Simulation summary

Li2 S4 Si1 Zn1 [I-42m] | PET-OMAD-S (machine-learned potential) | G_H: 20.95 GPa | Young's modulus (Voigt–Reuss–Hill average): 54.94 GPa | elastic stiffness constant C11: 73.82 GPa | elastic stiffness constant C12: 47.91 GPa | elastic stiffness constant C13: 33.22 GPa | elastic stiffness constant C33: 65.13 GPa
Fe3 Ga1 Zn2 [P6/mmm] | r²SCAN (remark: not the ground state) | volume: 15.3 Å³ per atom
beta-indium(II) selenide [P6_3/mmc], -1% [1-100] uniaxial strain | HSE06+D3 (remark: without LO-TO splitting) | highest-frequency Γ mode without LO–TO splitting: 231 cm^-1; vs experiment: unstrained InSe (P63/mmc): highest zone-centre phonon 226.7 cm⁻¹ (single crystal, Raman)
chalcopyrite silver indium disulfide [I-42d], [100], [001] shear strain component = +1.5% | optB88-vdW | strain energy E_s: 0.325 meV/atom | τ: 0.277 GPa